When GaTe0.5Se0.5 (alloy, monoclinic, C2/m) is measured, the band gap is 1.8 eV (nanostructure, photoluminescence). With DFT (LDA), we obtain for a two-dimensional (2D) nanosheet of hexagonal ordered GaTe₀.₅Se₀.₅ in P6₃mc, hexagonal (1-layer) a calculated energy gap of 1.12 eV.
With rev-vdW-DF2, we obtain for a two-dimensional (2D) nanosheet of monoclinic SbSe in C2/m, monoclinic (2-layer slab) a calculated energy gap of 0.00 eV.